formula, symmetry, case, method, remark, net magnetic moment μ [μB per atom], experiment
LiGdO2, Pnma, "(100) surface, 11.3 Å film", PBEsol+SOC, -, 1.74, -
Mg2MnPd3, P-3m1, -, DFT-r2SCAN, not the ground state, 0.76, -
CoRu3Sc4, I4/mmm, "(100)-oriented surface, 6.7 Å thin film", DFT-PBEsol, -, 0.09, -
In2V2O7, C2/m, -, vdW-DF-cx, -, 0.18, -
Mg2LaZn2, -, "(100) film, about 9 Å thick (on the ordered crystal's own axes), with Ce for the outermost La", HISS, -, 0.18, -
Te8VZr3, R-3m, "atomically thin sheet, 1-layer slab", HISS, -, 0.14, -
Fe5IrCo8, Amm2, -, DFT-r2SCAN, -, 2.09, -
L10 CoPt, P4/mmm, -, rMS-RPBEl, -, 1.16, net moment = 1.2 μB/atom
Fe3Sn, P6_3/mmc, "(10-10)-oriented surface, 4.6 Å thin film", DFT-PBEsol, -, 1.76, -
Ir2Ni3, R-3m, "(10-11)-oriented surface, 9.1 Å thin film", DFT-PBEsol, doubtful: two programs disagree under PBEsol, 0.22, -
Fe5CoPt4, Pmmm, "(110) surface, 8.6 Å film", optB88-vdW, -, 1.76, -
GeMgV, P4/nmm, "(100)-oriented surface, 5.7 Å thin film", DFT-PBEsol, -, 0.18, -
YFe4Ge2, -, "(100) film, about 7 Å thick", DFT-r2SCAN, -, 1.20, -
Np3Sb4Y, Pm-3m, -, DFT-HSE06, -, 1.50, -
corundum-type O3V2, -, "(11-20)-oriented surface, 9.5 Å thin film", r2SCAN+D3(BJ), -, 0.80, -
Fe2Ni7, P-31m, -, WC, -, 1.08, -